formula  symmetry  case  method  volume [Å3/atom]  lab value
Cr3C2  P4/mbm  (110) biaxial strain, ε = +1.5%  OFR2  8.5  unstrained Cr3C2 (Pnma): volume 8.98 Å³/atom (diffraction)